compound, symmetry, case, expt., theory, remark, result
tetragonal V4AlSn, "I422, tetragonal", -, -, MS1, -, theoretical E_gap 0.0 eV
orthorhombic ScZr2In3, "Cmmm, orthorhombic", -, -, r²SCAN, -, formation energy per atom -0.5 eV atom⁻¹
orthorhombic PtPdHgIn, "Pmmm, orthorhombic", -, -, PET-OMAD-S (machine-learned potential), without LO-TO splitting, ω_max(Γ) 167 cm-1
orthorhombic La2PtAu, "Pmc21, orthorhombic", -, -, r²SCAN, -, crystal density 10.55 g/cm³; average nearest-neighbor distance ⟨dNN⟩ 3.053 angstrom; unit cell dimension a 4.759 angstrom; lattice constant b 5.871 angstrom; c-axis lattice parameter 7.544 angstrom; mean distance d_avg of the 9 nearest atoms from the Au site 3.143 angstrom
rhombohedral La5SeP4, "R-3m, rhombohedral", -, -, PET-MAD-S 1.6 (machine-learned potential), without LO-TO splitting, ω_max(Γ) 266 cm-1
andalusite (Al2SiO5), -, -, -, LAK, -, median ħω of optical transitions 14.33 eV
hexagonal Sc3RuCo2Ga3, "P-62m, hexagonal", -, -, SevenNet-l3i5 (machine-learned potential), -, cell volume per atom 16 Å^3/atom
CuAgCdGeSe2Te2, P1, -, -, LDA, doubtful: the gap is so narrow that the bands may be crossed or inverted, theoretical E_gap 0.0 eV
In6AlSb7, R3m, +0.75% uniaxial strain along [1-100], -, r²SCAN, -, mean lateral strain ε_lat -0.193 %
tetragonal W7Ge, "I4/mmm, tetragonal", cell parameters taken from V7Ge, -, PBEsol, -, average nearest-neighbor distance ⟨dNN⟩ 2.564 angstrom; mean first-shell distance ⟨R⟩ for the W site 2.689 angstrom
tetragonal AgAu2Sb, "P4/mmm, tetragonal", cell parameters taken from InAu2Sb, -, LDA, -, theoretical E_gap 0.0 eV
NaLiBeGeSe4, I-4, "+1% uniaxial strain along [001], other dimensions held", -, HSE06, -, theoretical E_gap 3.1 eV
triclinic La4Ni3PtO10, "P-1, triclinic", -3% isotropic strain within the (001) plane, -, HSE06, -, theoretical E_gap 2.8 eV
cubic MnCo7, "Fm-3m, cubic", "(001) plane strained biaxially by +2%, remaining dimensions unchanged", -, PBEsol, -, "average in-plane normal stress (+ tensile, − compressive) 7.553 GPa"
trigonal HfZr2Se6, "P-31c, trigonal", -, -, HSE06+D3, -, cell volume per atom 26 Å^3/atom
monoclinic CuGaSTe, "Cc, monoclinic", -, -, r²SCAN, -, directional harmonic mean hole mass ⟨1/mh*⟩⁻¹ 0.288 m_0; Hill shear modulus 33.11 GPa; aggregate Young's modulus Y (VRH) 85.36 GPa; Poisson's ratio from the Hill-averaged bulk and shear moduli 0.289; vL (polycrystal) 4.554 km s⁻¹
orthorhombic NaVF3, "Imma, orthorhombic", -, -, PBEsol, -, unit cell dimension a 5.628 angstrom; lattice constant b 7.882 angstrom; c-axis lattice parameter 5.587 angstrom; crystal density 3.509 g/cm³; average nearest-neighbor distance ⟨dNN⟩ 2.104 angstrom
trigonal ordered CdBe2Se1.5Te1.5, "P3m1, trigonal", -, -, SG4, -, cell volume per atom 23 Å^3/atom
cubic tin disulfide, "Fd-3m, cubic", -, -, rSCAN, -, cell volume per atom 24 Å^3/atom
X2-yttrium orthosilicate, "C2/c, monoclinic", +2% isotropic strain within the (001) plane, unstrained Y2SiO5 (C2/c): optical gap = 6.69 eV (8 K), PBEsol, -, theoretical minimum direct band gap 4.703 eV
C8H7BrO2, P-1, -2% biaxial strain in the (001) plane, -, HSE06+D3(BJ), -, theoretical minimum direct band gap 3.300 eV
rhombohedral MoPt4, "R-3m, rhombohedral", -, -, MACE-MPA-0 (machine-learned potential), without LO-TO splitting, ω_max(Γ) 187 cm-1
trigonal NbWS3Se, "P3m1, trigonal", -, -, r2SCAN+D3(BJ), -, cell volume per atom 19 Å^3/atom
orthorhombic copper antimony disulfide, "Pnma, orthorhombic", P = 3 GPa, CuSbS2 (Pnma) at ambient pressure: band gap = 1.5 eV, HSE06, -, theoretical E_gap 1.7 eV
Ru3Ni3Ge2Si2, Cm, on the lattice of Co3Ni3Ge2Si2, -, HSE06, -, electronic DOS in a window of about ±0.2 eV centered on the Fermi energy 0.385 states/eV per atom
tetragonal Fe5WSi4, "P4/mmm, tetragonal", -, -, PBEsol, -, elastic stiffness constant C33 474.6 GPa; elastic stiffness constant C44 140.0 GPa; Poisson's ratio from the Hill-averaged bulk and shear moduli 0.275; vL (polycrystal) 7.230 km s⁻¹; shear sound speed (polycrystalline) 4.026 km s⁻¹; elastic Debye temperature θD 606.3 K
tetragonal Ba2TiSnO6, "P4/mmm, tetragonal", "P4/mmm-ordered, unlike-pair fraction 33%", -, RPA@r2SCAN, -, energy difference ΔE with respect to the Fm-3m ordered configuration 11.74 meV atom⁻¹
Mo11Cr, Cmmm, -, -, PET-OMat-S (machine-learned potential), -, formation energy per atom 0.0 eV atom⁻¹
orthorhombic B2Al3As4Sb, "Imm2, orthorhombic", -, -, r²SCAN, -, theoretical minimum direct band gap 0.373 eV
rhombohedral IrCo3Ru, "R3m, rhombohedral", -, -, PBEsol+DMFT, -, theoretical E_gap 0.0 eV
titanium aluminum carbide 312 MAX phase, -, "+3% shear, axes [1-100] and [0001]", -, PBEsol, -, electronic DOS in a window of about ±0.4 eV centered on the Fermi energy 0.325 states/eV per atom; strain-induced change in total energy 4.350 meV atom⁻¹; shear component of the stress tensor 3.744 GPa
tetragonal Ba2InBi5, "I4mm, tetragonal", uniaxial strain ∥ [110]: -2.4%, -, HSE06, -, electronic DOS in a window of about ±0.2 eV centered on the Fermi energy 0.553 states/eV per atom; strain-induced change in total energy 1.441 meV atom⁻¹; uniaxial normal stress (compression negative) -0.517 GPa